Computed values

Q: What does TPSS give for CaPdH₄ [Immm]?
A: The volume per atom is 10.6 Å^3/atom.

Task: estimate the PBEsol result for Ag₄Cu₂Ga [I4/mmm].
Answer: volume per atom 16.1 Å^3/atom

Task: estimate the HSE06 result for AuZn [P4/nmm].
Answer: volume per atom 16.3 Å^3/atom
In the lab, AuZn (Pm-3m) shows a volume of 15.48 Å³/atom (diffraction).

Q: What does PET-OMAD-S (machine-learned potential) give for Ba₂Pt₂SnSbGe₄ [Amm2]?
A: The volume per atom is 23.0 Å^3/atom.

Task: estimate the LDA result for InGaAl₂N₄ [P4̄2m].
Answer: volume per atom 11.5 Å^3/atom

Task: estimate the r2SCAN+rVV10 result for AlPSiS [P3m1].
Answer: volume per atom 21.4 Å^3/atom

Q: What does r2SCAN give for TiGeN₂O [Cc]?
A: The volume per atom is 15.4 Å^3/atom.

Task: estimate the PET-OMat-S+D3(BJ) (machine-learned potential) result for BeCd2STe2 [P63mc].
Answer: volume per atom 26.9 Å^3/atom

Task: estimate the PBEsol result for Fe₂CoGe [P4/mmm] ((100)-plane biaxial strain: -1%).
Answer: volume per atom 11.3 Å^3/atom

Q: What does PBEsol give for BaMg₂PtAu [I4mm]?
A: The volume per atom is 23.3 Å^3/atom.

Task: estimate the PBEsol result for SrMoAsO₆ [P312].
Answer: volume per atom 13.3 Å^3/atom

Task: estimate the MS2 result for Au₂InSi₃ [P4̄m2].
Answer: volume per atom 19.3 Å^3/atom

Q: What does r2SCAN+D3(BJ)-ATM give for Na₄Be₄AsP₃ [I4mm]?
A: The volume per atom is 15.8 Å^3/atom.

Q: What does PET-OMAD-S (machine-learned potential) give for lead diselenide [I4/mcm] (+0.75% uniaxial strain parallel to [100])?
A: The volume per atom is 26.3 Å^3/atom.

Q: What does MACE-MPA-0 (machine-learned potential) give for Cu2Sb-type manganese aluminum germanide [P4/nmm] ((110)-plane biaxial strain: +2%)?
A: The volume per atom is 15.0 Å^3/atom.
Measurements on unstrained MnAlGe (P4/nmm) find a volume of 15.15 Å³/atom (diffraction).

Task: estimate the PET-MAD-S 1.6 (machine-learned potential) result for SnGeSSe [Cm].
Answer: volume per atom 25.1 Å^3/atom

Task: estimate the MEAM (force field) result for Mn₃Fe₂ [P4/mmm].
Answer: volume per atom 12.1 Å^3/atom

Task: estimate the r2SCAN result for SrMg₂AsBi [P3m1].
Answer: volume per atom 28.4 Å^3/atom

Q: What does GFN1-xTB (tight binding) give for platinum(II) sulfide [P4₂/mmc] ((100)-plane biaxial strain: -4.5%)?
A: The volume per atom is 18.3 Å^3/atom.
Experiment gives unstrained PtS (P42/mmc) a volume of 18.36 Å³/atom (diffraction).

Q: What does SCAN+rVV10 give for NaAlTe₂ [I4/mcm]?
A: The volume per atom is 28.6 Å^3/atom.

Task: estimate the rev-vdW-DF2 result for Sn₃S₄Se₂ [C2/m].
Answer: volume per atom 24.7 Å^3/atom

Task: estimate the PBEsol result for LuAu₂GaS₄ [I4̄].
Answer: volume per atom 22.4 Å^3/atom

Q: What does r2SCAN+rVV10 give for ScNiCuZn [F4̄3m]?
A: The volume per atom is 13.7 Å^3/atom.

Task: estimate the r2SCAN result for Ti4RuAg [P4/mmm].
Answer: volume per atom 16.2 Å^3/atom

Q: What does r2SCAN give for Mg₃Hf₂ZrO₉ [Cmmm]?
A: The volume per atom is 13.7 Å^3/atom.

Task: estimate the r2SCAN+D3(BJ) result for Sn₃H₁₂GaN [R3m].
Answer: volume per atom 14.6 Å^3/atom

Q: What does LDA give for CsPdI3 [C2/m]?
A: The volume per atom is 39.1 Å^3/atom.

Task: estimate the HSE06 result for Ta₂AlC MAX phase ((112̄0)-plane biaxial strain: -2%).
Answer: volume per atom 13.9 Å^3/atom

Q: What does PET-OMAD-S (machine-learned potential) give for ScSn2NbO6 [Amm2]?
A: The volume per atom is 13.7 Å^3/atom.

Q: What does HSE06 give for Zn3HgSn8 [Pm-3m]?
A: The volume per atom is 26.2 Å^3/atom.

Task: estimate the PBEsol result for WAl [P4/nmm].
Answer: volume per atom 15.2 Å^3/atom

Q: What does HSEsol give for SnPt₃Ge₂ [P6/mmm]?
A: The volume per atom is 18.3 Å^3/atom.